Computed values

[PBEsol] RuNi4Al5 [P3m1], at 2 GPa: density of states within about 0.2 eV of the Fermi energy = 0.667 states/eV per atom
[r2SCAN] LaSO [Cmce], -3.6% biaxial strain in the (010) plane, other dimensions held: CBM effective mass = 0.67 m_0
[PET-OMAD-S (machine-learned potential)] Be2Sn2P3Bi [C2]: lowest q = 0 optical phonon frequency ν_opt (minus sign if imaginary) = 74.89 cm^-1
[LDA] Sn3S3Se2Te [P3m1], +1.6% biaxial strain in the (0001) plane, other dimensions held (remark: doubtful: the average over energy may be far from the value at the Fermi level itself, and can even change the other way): density of states within about 0.2 eV of the Fermi energy = 0.152 states/eV per atom
[EAM (force field)] TiCu2Al [Fm-3m]: mean atomic volume = 15 Å^3/atom; vs experimental value: volume 13.66 Å³/atom (diffraction)
[r2SCAN] Ag2SiO3 (silver metasilicate) [P212121], uniaxial strain ε = -0.8% along [010]: a-axis lattice constant = 4.559 Å, b = 6.926 Å, unit-cell parameter c = 10.20 Å, ρ = 6.019 g/cc, mean nearest-neighbor separation = 1.821 Å, minimum first-shell coordination distance d_min of Ag = 2.145 Å; vs experimental value: Ag2SiO3 (P212121): a = 4.527, b = 7.108, c = 9.959 Å (diffraction, on the paper's own axes); unstrained Ag2SiO3 (orthorhombic, P212121): density 6070 kg/m³
[PET-OMat-S (machine-learned potential)] VCo3B2 [P6/mmm] (remark: without LO-TO splitting): ω_max(Γ) = 747 cm^-1
[r2SCAN] Co5GaAs [P4/mmm]: calculated electronic band gap = 0.0 eV